Calculated properties

Q: What does r2SCAN give for Ga3AlB2P6 (Cm)?
A: The enthalpy of formation is -0.37 eV/atom.

Q: What does r²SCAN+D3(BJ)-ATM give for F_i^× in Ga2ScN3 (P63mc) (48-atom cell, from the pure elements)?
A: The formation energy E_f is -1.19 eV.

Q: What does HSE06 give for HfSn3C4 (P-43m) (remark: doubtful: it includes the strain energy of another functional's geometry)?
A: The HfC–SnC mixing energy (F-43m endmembers as reference) is 50.25 meV per atom.

Task: estimate the PBE result for the (11-20) surface of hcp Pt (P63/mmc) (8.3 Å film).
Answer: average nearest-neighbour interatomic distance 2.632 Å, z_max − z_min of the slab's atomic positions 6.589 Å and closest atom–atom distance 2.619 Å

Q: What does MACE-MPA-0 (machine-learned potential) give for IrNiSi2 (Pmn21)?
A: The Hill shear modulus is 86.69 GPa, the Hill Young's modulus E_H is 225.9 GPa, the Voigt-Reuss-Hill Poisson ratio ν_VRH is 0.303, the v_L (polycrystal) is 5.688 km s⁻¹, the transverse acoustic velocity v_T in polycrystalline form is 3.024 km s⁻¹ and the Debye temperature Θ_D from the average sound velocity is 423.0 K.

Q: What does PBE0@PBE give for SnSi5C6 (P3m1)?
A: The calculated largest energy gap near the Fermi level is 2.250 eV and the calculated E_LUMO − E_HOMO is 2.250 eV.

Task: estimate the PBEsol result for the (100) surface plane of GeSiO4 (Pmn21) (7.0 Å film).
Answer: calculated bandgap energy 1.04 eV

Task: estimate the PBE result for InAuSn8 (C222).
Answer: enthalpy of formation 0.01 eV/atom

Task: estimate the PW91 result for an ultrathin sheet of BAs (P3m1) (1 layer).
Answer: conduction band minimum below the vacuum level 4.19 eV

Task: estimate the PBE result for an ultrathin sheet of HfSSe (P3m1) (2 layers).
Answer: VBM depth below vacuum 5.71 eV

Task: estimate the PBEsol result for HfTiN2O (Cc) (remark: doubtful: it includes the strain energy of another functional's geometry).
Answer: enthalpy of formation -2.15 eV/atom

Q: What does PBE give for the (11-20) surface of Pb3CdS4 (R-3m) (8.3 Å film)?
A: The VBM depth below vacuum is 4.89 eV.

Q: What does r2SCAN give for Br_Se in Hg2SSe (P3m1) (1 in 9)?
A: The substitution energy E_sub is -0.25 eV.

Task: estimate the MACE-MPA-0 (machine-learned potential) result for Vac_Ga^× (site 2 of 2) in LiCdGa2 (P2/m) (24-atom cell, from the pure elements).
Answer: formation energy E_f 0.36 eV

Experiment gives MgZn3O4 (alloy, P63mc) a band gap of 3.83 eV (film, optical absorption).
Q: What does HSE06@PBE give for Se_O (site 4 of 4) in MgZn3O4 (P3m1) (1 in 16)?
A: The calculated largest energy gap near the Fermi level is 1.707 eV and the calculated E_LUMO − E_HOMO is 1.707 eV.

Task: estimate the PET-OMAD-S (machine-learned potential) result for the (11-20) surface of CdSnP2 (P3m1) (6.2 Å film).
Answer: E_surf 0.56 J/m2